Simulation summary

GGA-PBEsol gives the (110) surface of RuPdGa2 (space group Fm-3m) (8.5 Å film) a work function φ of 4.87 eV.
TM gives YHg3 (space group #194) a D(E) averaged from about 0.4 eV below to about 0.4 eV above EF of 0.525 states/eV per atom.
r²SCAN gives Ga substituting for Ge in Co6SiGe2 (space group P-62m) (1 in 6) (remark: doubtful: the cells may differ in a second way, such as a distortion that only some of them made, so their differences needn't come from the stated change) a ⟨dNN⟩ (dopant site, 11-fold coordination) of 2.519 Å.
r²SCAN gives Mo-site Mn in A15 Mo3Pt (space group #223) (1 of 24 replaced) a substitution energy of -0.10 eV.
r²SCAN gives a (001)-oriented Cs2Po5 surface (space group #12) (10.6 Å slab) an E_surf of 0.16 J/m².
HSE gives a neutral Te-on-Se antisite in Pb2SeTe (space group Pmmn) (32-atom cell) a computed largest eigenvalue gap in the neighborhood of the Fermi level of 0.377 eV and a computed gap between the highest occupied and lowest unoccupied levels of 0.377 eV. Measurements on undoped PbSe0.5Te0.5 (alloy, Fm-3m) find a band gap of 0.3 eV (300 K, optical gap).
v2-sregTM gives HfMoN2 (space group #149) a D(E) averaged from about 0.4 eV below to about 0.4 eV above EF of 0.329 states/eV per atom.
AM05 gives Ta2Rh5Ni (space group #55) a D(E) averaged from about 0.4 eV below to about 0.4 eV above EF of 0.662 states/eV per atom.
SOGGA gives a neutral Pd vacancy in LiLuPdGe (space group F-43m) (32-atom cell, from the pure elements) a defect formation energy of 1.95 eV.
r²SCAN gives the (010) surface of Y6N5F (space group C2/m) (5.2 Å film) a work function φ of 2.72 eV.
SCAN gives a neutral vacancy on the Si sublattice (5-fold site) in Ca2Rh4AlSi3 (space group #115) (40-atom simulation cell) a D(E) averaged from about 0.4 eV below to about 0.4 eV above EF of 0.388 states/eV per atom.
GGA-PBEsol gives a (110)-oriented Hf2ZrTaSi2 surface (space group #42) (4.5 Å slab) a D(E) averaged from about 0.2 eV below to about 0.2 eV above EF of 0.928 states/eV per atom.
MS1 gives a (100)-oriented CsSrCl3 surface (space group #127) (15.5 Å slab) an electron affinity (EA) of 1.56 eV.
HSE predicts that In-site Re in wolframite-type InVO4 (1 of 4 replaced) (remark: doubtful: it includes the strain energy of another functional's geometry) has a substitution energy of 1.11 eV.
r²SCAN predicts that a (001)-oriented BeP2 surface (space group #15) (3.7 Å slab) (remark: doubtful) has a work function φ of 4.16 eV.
PET-MAD-S 1.6 (machine-learned potential) gives a neutral vacancy on the Zn sublattice (site 1 of 3) in ZrPt6Zn5 (space group #12) (36-atom cell, chemical potentials of the pure elements) a defect formation energy of 1.41 eV.
PET-OMat-S (machine-learned potential) gives Ga4Bi3SbS8 (space group #166) a volume per atom of 24.0 Å3/atom.
r²SCAN predicts that neutral Sn on the Te site (site 4 of 4) in Zr3SnTe8 (space group #186) (24-atom cell, chemical potentials of the pure elements) (remark: doubtful: it includes the strain energy of another functional's geometry) has a defect formation energy of 1.34 eV.
GGA-PBEsol gives Rb2K2LiAgAs2 (space group #2) an isotropic aggregate VS of 1.675 km/s and a Debye temperature ΘD from the average sound velocity of 177.5 K.
WC predicts that a neutral Pt vacancy (5-fold site) in Ca2TaPt3Ge4 (space group P-4m2) (30-atom cell) has a D(E) averaged from about 0.4 eV below to about 0.4 eV above EF of 0.424 states/eV per atom.
LAK predicts that a neutral Pd vacancy (site 2 of 3) in Mg4NbPd5 (space group P4/mmm) (40-atom cell, from the pure elements) (remark: doubtful: it includes the strain energy of another functional's geometry) has a defect formation energy of 2.01 eV.
PET-OMat-S (machine-learned potential) predicts that the (0001) surface of D024 TiPt3 (space group P63/mmc) (11.2 Å film) has an E_surf of 1.71 J/m².
r2SCAN+rVV10 gives AlInB8P6Sb4 (space group #6) a heat of formation of 0.04 eV per atom.
HSE gives a (101)-oriented MoSi2-type Ti2Pd surface (5.9 Å slab) (remark: doubtful: it includes the strain energy of another functional's geometry) an E_surf of 2.22 J/m².